DFT results

EAM (force field) run on Ni-Al compound Ni3Al4 (C2/m, No. 12) (remark: without LO-TO splitting) finished: ω_max(Γ) = 374 1/cm
SevenNet-0 (machine-learned potential) run on strontium lead fluoride (SrPbF4) (R-3m, No. 166) (remark: without LO-TO splitting) finished: ω_max(Γ) = 288 1/cm
PET-OMat-S+D3(BJ) (machine-learned potential) run on In2Ga2SSe3 (Cm, No. 8) (remark: without LO-TO splitting) finished: ω_max(Γ) = 286 1/cm
PET-OMat-S (machine-learned potential) run on Co-Cu compound CoCu4 (C2/m, No. 12) (remark: without LO-TO splitting) finished: ω_max(Γ) = 253 1/cm
MEAM (force field) run on Fe-Ni compound FeNi2 (I4/mmm, No. 139) (remark: without LO-TO splitting) finished: ω_max(Γ) = 281 1/cm
PET-OMat-S (machine-learned potential) run on Li4SSe (R-3m, No. 166) (remark: without LO-TO splitting) finished: ω_max(Γ) = 397 1/cm
rVV10 run on tungsten molybdenum oxide (WMoO6) (Pmc2_1, No. 26) (remark: without LO-TO splitting) finished: ω_max(Γ) = 1012 1/cm
SevenNet-l3i5 (machine-learned potential) run on Ti-Nb-Ru-Al compound TiNbRu4Al2 (R-3m, No. 166) (remark: without LO-TO splitting) finished: ω_max(Γ) = 288 1/cm
r2SCAN+rVV10 run on graphite (C) (P6_3/mmc, No. 194) (remark: without LO-TO splitting) finished: ω_max(Γ) = 1602 1/cm; vs lab value: highest zone-centre phonon = 1587 cm⁻¹ (graphite, single crystal, E1u mode, infrared-active)
PBEsol run on Th-Ag compound Th2Ag (I4/mcm, No. 140) (remark: without LO-TO splitting) finished: ω_max(Γ) = 159 1/cm
PBE+D4 run on Bi2Sb2Se3Te3 (Pm, No. 6) (remark: without LO-TO splitting) finished: ω_max(Γ) = 178 1/cm
PBEsol run on SrCa2F6 (I4/mmm) (remark: without LO-TO splitting) finished: ω_max(Γ) = 404 1/cm
SevenNet-l3i5 (machine-learned potential) run on MgSiO3 (C2/m, No. 12) (remark: without LO-TO splitting) finished: ω_max(Γ) = 974 1/cm; vs lab value: MgSiO3 (R-3): highest zone-centre phonon = 802 cm⁻¹ (powder, 293 K, Raman spectroscopy)
LDA run on nickel tin antimonide (Ni3Sn2Sb2) (C2/m, No. 12) (remark: without LO-TO splitting) finished: ω_max(Γ) = 243 1/cm
PBE run on Li-Ca-Mg compound LiCaMg2 (P4/mmm, No. 123) (remark: without LO-TO splitting) finished: ω_max(Γ) = 295 1/cm
EAM (force field) run on Pd2Cu3 (R-3m) (remark: without LO-TO splitting) finished: ω_max(Γ) = 248 1/cm